Computed values

## boron nitride (BN) [Fmm2]
vdW-DF3-opt2 results
cell volume per atom: 8.9 Å³ per atom
measured: BN (F-43m): volume = 5.91 Å³/atom (diffraction)

## Sc2InAlN4 [P3m1]
PET-OMAD-S (machine-learned potential) results
cell volume per atom: 13.5 Å³ per atom

## Ru2AgCu3 [Amm2], at 6 GPa
DFT-PBEsol results
cell volume per atom: 12.8 Å³ per atom

## CdZn3Se4 [P-4m2], +0.75% biaxial strain in the (110) plane
MS-PBEl results
cell volume per atom: 24.9 Å³ per atom

## Y2MoNbSi2 [P-4m2]
OFR2 results
remark: doubtful
cell volume per atom: 19.8 Å³ per atom

## Zr2NbAg [P4/mmm]
DFT-PBEsol results
cell volume per atom: 19.5 Å³ per atom

## Ca3SiO [Imma]
MACE-MPA-0 (machine-learned potential) results
cell volume per atom: 21.5 Å³ per atom
measured: Ca3SiO (Pnma): volume = 20.98 Å³/atom (diffraction)

## rock-salt HfN [Fm-3m]
vdW-DF2 results
cell volume per atom: 12.3 Å³ per atom
measured: volume = 11.53 Å³/atom (diffraction)

## stannite-type Cu2HgSnS4
B1WC results
cell volume per atom: 20.8 Å³ per atom

## Rb2PtI6 [Fm-3m]
PET-MAD-S 1.6 (machine-learned potential) results
cell volume per atom: 40.5 Å³ per atom
measured: volume = 39.20 Å³/atom (diffraction)

## Nb4CN3 [Cmm2]
DFT (r2SCAN) results
cell volume per atom: 11.0 Å³ per atom

## ordered In0.25Al0.75P [Amm2]
DFT-PBEsol results
cell volume per atom: 21.6 Å³ per atom